Calculated properties

Within r²SCAN, La₃₂Sn₂₃ [#82] is found to have a calculated band-gap energy of 0.0 eV. Within r²SCAN, BaZn₃(NH₂)₃ClF₄ [#1] is found to have a hole self-trapping energy of 1.50 eV and an ε_STH − ε_VBM of 3.01 eV. Sr3GeO [R-3] was studied in r²SCAN, where its volume equals 29 Å^3/atom. Measurements on Sr3GeO (Pnma) find a volume of 25.73 Å³/atom (diffraction). Within r²SCAN, LaZnAsO [#166] is found to have a density of 6.29 g/cm³, an E_compound − E_competing phases of 28 meV per atom and a cohesive energy of the solid of 4.83 eV per atom. Al on the Ge site in LiGaGe₂N₄ [#82] was studied in derived from HSE06, and from the study of a defect (r²SCAN, against HSE06's band edges, with one trapped carrier's self-interaction removed), where its depth of the dopant acceptor level from the nearest band edge equals 1.13 eV. Within r²SCAN+rVV10, a (001) slab of Y₅Ag₂Sb₂ [#64] (remark: perhaps lowered by a distortion) is found to have a γ_surf of 1.1 J/m². Within r²SCAN, MnPdGe [#46] is found to have a total magnetic moment per atom of 1.3 Bohr magnetons per atom. Experiment gives MnPdGe (P-62m) a net moment of 1.17 μB/atom (at 6 K). Ba₃Ti₃O₆(BO₃)₂ [#189] was studied in HSE, where its calculated band-gap energy equals 3.7 eV. Within the study of a defect (r²SCAN, along one configuration coordinate), K on the Ba site in Ba₃PtZrSe₃S₃ [#9] is found to have a room-temperature linewidth of the acceptor emission band of 0.39 eV and a Huang-Rhys factor of the defect of 21.6. Within r²SCAN+rVV10, La₂Se₃ [#122] is found to have a ΔHf of -2.3 eV per atom. Measurements on La2Se3 (cubic, I-43d) find a formation enthalpy of -933 kJ/mol, or -1.934 eV/atom (298 K). CaCd₁₁Zn₁₁BeO₂₄ [#1] was studied in B3LYP, where its ΔHf equals -1.5 eV per atom. Within the study of doping limits (r²SCAN, against HSE06's band edges), Li2CaO2 [P-3m1] is found to have an E_pin(p-type) − E_VBM of 0.59 eV and an n-type doping limit below the conduction band minimum of 1.59 eV. 2H-MoTe₂ [#194] was studied in HSE, where its calculated band-gap energy equals 1.1 eV. In experiments on MoTe2 (P63/mmc), the band gap is 0.88 eV (2H, 300 K, infrared measurement at ambient conditions). A (001) slab of B-phase VO₂ was studied in r²SCAN, where its electron work function equals 5.1 eV. Experimentally, VO2 (P21/c) has a work function of 4.81 eV. A (001) slab of Al₃VO₆ [#2] was studied in r²SCAN+U, where its γ_surf equals 1.7 J/m². Na₂CdO₂ [#139] was studied in r²SCAN, where its density equals 4.15 g/cm³, its E_compound − E_competing phases equals 79 meV per atom and its cohesive energy of the solid equals 3.05 eV per atom. Within r²SCAN+U, W2O3(PO4)2 [P21/c] is found to have a volume of 13 Å^3/atom. Within r²SCAN, Ba₈Sr₈Ca₇GdMo₈O₄₇N [#1] is found to have a volume of 14 Å^3/atom. Within HSE, CdZnO₂ [#92] is found to have a ΔHf of -1.3 eV per atom. Within r²SCAN, SrPb₂Cd₂S₃F₄ [#5] is found to have a total magnetic moment per atom of 0.0 Bohr magnetons per atom. TeO2 [P3221] was studied in r²SCAN+rVV10, where its ΔHf equals -1.1 eV per atom. As measured, TeO2 (P41212) has a formation enthalpy of -77.1 kcal/mol, or -1.11 eV/atom (298 K). Within r²SCAN+U, Na2V3O8 [P4bm] (remark: the magnetic order is undecided) is found to have a total magnetic moment per atom of 0.1 Bohr magnetons per atom. ZrSb [#194] (ISPIN = 1) was studied in r²SCAN, where its ΔHf equals -0.8 eV per atom. A (102) slab of VCr₂ [#139] was studied in r²SCAN, where its electron work function equals 4.2 eV.